Computed values

With SevenNet-0 (machine-learned potential), we obtain for ScGaAl2O6 in R3 an atomic volume of 9.8 Å3/atom.
With GGA-PBEsol, we obtain for delafossite CoPdO2 in R-3m a calculated density of 8.137 g/cm^3, a mean distance to the closest neighbouring atom of 2.062 angstrom, a unit-cell edge length a of 2.732 angstrom, a lattice constant c of 18.69 angstrom and a mean bond length between the Pd site and its 6 nearest neighbours of 2.632 angstrom. In experiments on it, a = 2.83, c = 17.73 Å (3R delafossite, 300 K).
Calculations on S in P3121 with r2SCAN+D3(BJ)-ATM yield an atomic volume of 25.3 Å3/atom. Measurements on S (Fddd) find a volume of 25.76 Å³/atom (298 K, diffraction).
With PBE+D3(BJ), we obtain for CuScO2 in P4/mmm an atomic volume of 10.4 Å3/atom. Measurements on CuScO2 (P63/mmc) find a volume of 12.74 Å³/atom (290 K, diffraction).
With GGA-PBE, we obtain for GeSi5 in I-4m2 (under biaxial strain of -0.5% in the (110) plane) an atomic volume of 20.8 Å3/atom.
Calculations on InB7N8 in Cmm2 with HSE yield a theoretical E_g^dir of 4.018 eV.
With PBE+D3(BJ), we obtain for ordered WS0.75Se1.25 in P3m1 (P3m1 configuration, 30% heteroatomic pairs) an E_f of -0.69 eV atom⁻¹.
Calculations on WHf2SiO8 in P3m1 with optB88-vdW yield a mean density of states in a window of roughly ±0.4 eV centred on E_F of 0.364 states/eV per atom.
Calculations on Si2CSn in Pmm2 (at p = 6 GPa) with GGA-PBE yield a theoretical band gap E_g of 0.00 eV.
Calculations on Sr3PSb in Pmm2 with PET-OMAD-S (machine-learned potential) yield an atomic volume of 39.7 Å3/atom.
Calculations on a 2D form of BiSb3Se2Te4 (in-plane uniaxial ε = +0.8%, ⊥ shortest lattice translation) with HSE yield a theoretical band gap E_g of 1.01 eV.
With LDA, we obtain for MnCr2O4 in F-43m (under biaxial strain of +2% in the (001) plane) a theoretical band gap E_g of 0.15 eV. In experiments on unstrained MnCr2O4 (Fd-3m), the band gap is 2.5 eV (single crystal, 10 K, optical conductivity onset from reflectivity).